Computed values

- AgHS in Aem2: GW (G0W0@r2SCAN) theoretical largest E$_g$ near the Fermi energy 3.159 eV, theoretical electronic gap between occupied and empty levels 3.159 eV
- SrCaPI in R3m: HSE theoretical largest E$_g$ near the Fermi energy 2.377 eV, theoretical electronic gap between occupied and empty levels 2.377 eV
- wurtz-stannite Ag$_2$CdS$_4$Si, Sn substituting for Si (Sn$_\text{Si}$), 1 in 4: r2SCAN+D3(BJ)-ATM theoretical largest E$_g$ near the Fermi energy 1.351 eV, theoretical electronic gap between occupied and empty levels 1.351 eV; vs experiment: undoped Ag2CdS4Si (Pmn21): band gap = 2.56 eV (powder, diffuse reflectance)
- ZnBi2MnO6 in R3: evGW0@r2SCAN theoretical largest E$_g$ near the Fermi energy 2.673 eV, theoretical electronic gap between occupied and empty levels 2.673 eV
- nickel(II) tungstate in P2/c: HSE theoretical largest E$_g$ near the Fermi energy 3.119 eV, theoretical electronic gap between occupied and empty levels 3.119 eV, maximum local spin moment 1.713 Bohr magnetons; vs experiment: optical gap = 3.0 eV (from a Tauc plot that assumes an indirect gap, at room temperature, by optical absorption, on a platelet of compacted powder), ordered moment = 2.25 μB (for Ni, by neutron diffraction, on a single crystal)
- Cd$_2$Hg$_2$SSe$_3$ in R3m: B3LYP theoretical largest E$_g$ near the Fermi energy 0.733 eV, theoretical electronic gap between occupied and empty levels 0.733 eV
- Ca2SnO4 in Pbam: HSE theoretical largest E$_g$ near the Fermi energy 4.490 eV, theoretical electronic gap between occupied and empty levels 4.490 eV; vs experiment: band gap = 5.05 eV
- Mo$_4$SSe$_6$Te in Pm, neutral Mo vacancy defect (Vac$_\text{Mo}$) (site 4 of 4), 24-atom cell: HSE06+D3(BJ) (remark: doubtful: the cell, or its vacuum, may be too small for this result) theoretical largest E$_g$ near the Fermi energy 0.261 eV, theoretical electronic gap between occupied and empty levels 0.261 eV